The (11-20) surface of In3Al2As5 (space group R3m) (8.4 Å film) was studied in HSE03, where its computed band gap equals 1.64 eV. Within HSE06+D3(BJ), monoclinic Zn4SeTe3 (space group Cm, No. 8) is found to have a computed band gap of 1.55 eV. A (11-20) slab of rhombohedral ScZnAlO4 (space group R3m, No. 160) (t_film = 4.8 Å) was studied in PBEsol, where its computed band gap equals 2.90 eV. Within HSE06, cubic Lu3ScAu4Sn4 (space group P-43m, No. 215) is found to have a computed band gap of 0.18 eV. LaYAl2O6 (space group R32) was studied in PBEsol, where its computed band gap equals 4.48 eV. rhombohedral NaInF4 (space group R-3m, No. 166) was studied in HSE06@PBE, where its computed band gap equals 6.05 eV. Within PBE, monoclinic Mg2SiGeO6 (space group Cm, No. 8) is found to have a computed band gap of 3.04 eV. Within SCAN, Tl2ZnI4 (space group P21) is found to have a computed band gap of 3.26 eV. Within AM05, a (11-20) slab of rhombohedral Cd5S4Se (space group R3m, No. 160) (t_film = 6.2 Å) is found to have a computed band gap of 1.95 eV. Within LDA, a freestanding sheet of monoclinic Bi3SbTe6 (space group Cm, No. 8) (1L) is found to have a computed band gap of 0.78 eV. Within HSE06@PBE, a freestanding sheet of 3R-tungsten(IV) sulfide (space group R3m, No. 160) (N = 5 layers) is found to have a computed band gap of 1.41 eV. In experiments on WS2 (3-layer polytype, R3m), the optical gap is 1.7 eV (nanostructure, 2 layers, photoluminescence). Within LDA, a (0001) slab of rhombohedral Ag3AuS2 (space group R32, No. 155) (t_film = 11.0 Å) is found to have a computed band gap of 0.72 eV. Within PBE, the (11-20) surface of BaCO3 (space group R3m) (5.4 Å film) is found to have a computed band gap of 3.95 eV. orthorhombic TiIrO4 (space group Cmmm, No. 65) was studied in r²SCAN, where its computed band gap equals 0.00 eV. Within WC, cubic NaAgO (space group F-43m, No. 216) is found to have a computed band gap of 0.00 eV. A (100) slab of orthorhombic TiWO5 (space group Pmn2_1, No. 31) (t_film = 7.6 Å) was studied in PBE, where its computed band gap equals 2.22 eV.